Calculated properties

Formula & Space group & Case & Method & Remark & Result & measured \\
\hline
Sr3Mg2O5 & Immm & (001) face & DFT (r2SCAN) & - & VBM depth below vacuum 3.60 eV & - \\
inverse Heusler Fe2CoSi & F-43m & (210) surface & DFT (PBEsol) & - & WF 4.50 eV & - \\
ordered Sr0.75Ca0.25HfO3 & Pm & - & hybrid DFT (HSE06) & - & calculated band gap 5.91 eV & - \\
orthorhombic iron tetraboride & - & (101) face & r²SCAN+rVV10 & - & WF 4.89 eV & - \\
calcium monoaluminate & Cmcm & - & hybrid DFT (HSE06) & - & calculated minimum direct energy gap 6.27 eV & - \\
Hf6Os7Al16 & Fm-3m & (310) face & DFT (r2SCAN) & perhaps lowered by a distortion & surface formation energy 2.10 J/m² & - \\
Ba7Bi(O2)8 & P1 & - & PBE0 & - & largest local moment 0.13 Bohr magnetons; saturation magnetization 0.00 T & - \\
Ag3SF & R3 & - & evGW0 & - & calculated band gap 1.75 eV & - \\
Zn2AlO2N & Cmc2_1 & chromium-on-aluminum substitution (CrAl) & the study of a defect (r²SCAN, against HSE06's band edges) & - & defect formation energy (DFE) with EF at the center of the band gap, under defect-favoring growth conditions 0.37 eV & - \\
θ-tantalum(III) nitride & P-6m2 & - & DFT (PBEsol) & - & mean atomic volume 10.6 Å³ per atom & volume 10.78 Å³/atom (diffraction) \\
NaBa4Al2B8O18Cl3 & P4_2nm & - & DFT (r2SCAN) & - & compression modulus 62 GPa & - \\
Zr5Sn3 & P6_3/mcm & - & DFT (r2SCAN) & - & ΔE for the lowest-energy site swap of two unlike atoms 3.71 eV & - \\
ordered In0.75Ga0.25P & I-42m & - & hybrid DFT (HSE06) & - & calculated minimum direct energy gap 1.67 eV & In0.75Ga0.25P (P63mc): band gap 1.6 eV (nanostructure, 10 K, photoluminescence assigned to band-to-band emission) \\
In2Te2S & Cc & - & r²SCAN+rVV10 & - & mean atomic volume 32.3 Å³ per atom & - \\
YZr4N5 & R-3m & - & DFT (r2SCAN) & - & compression modulus 243 GPa & - \\
MgZr2Cu & P4mm & (001) face & PET-MAD & - & machine learning force field (MLFF) energy of nondissociative H2 adsorption at MLFF-relaxed geometries -0.06 eV & - \\